Simulation summary

When ordered Si0.5Ge0.5 [Cm] is calculated with PET-OMat-S (machine-learned potential), the atomic volume is 22 Å^3/atom. We ran DFT (PBEsol) on AuSn2 [I4/mmm] (-3.6% biaxial strain in the (001) plane) (remark: doubtful: the k-mesh, or the interpolation on it, may be too coarse) and found that its DOS near E_F (about ±0.2 eV) is 0.359 states/eV per atom and its avg. Fermi velocity v_F is 9.378 10⁵ m/s. We ran DFT (PBEsol) on ordered Mg0.2Hg0.8S [I-4] and found that its calculated bandgap is 0.2 eV. When alpha-cristobalite SiO2 [P41212] (-1% biaxial strain in the (100) plane) is calculated with PW91, the atomic volume is 13 Å^3/atom. When unstrained SiO2 (P41212) is measured, the volume is 14.35 Å³/atom (diffraction). We ran DFT (PBEsol) on cubic CaNbO3 and found that its atomic volume is 13 Å^3/atom. We ran PET-OMat-S (machine-learned potential) on Zr3Si3N8 [P-6] and found that its formation energy per atom is -1.1 eV atom⁻¹. When ScGaAl2N4 [P3m1] (P3m1 order with 40% unlike pairs) is calculated with MACE-MPA-0 (machine-learned potential), the atomic volume is 12 Å^3/atom. When Sr2BiNbO6 [I4/m] is calculated with DFT (PBEsol), the formation energy per atom is -2.6 eV atom⁻¹.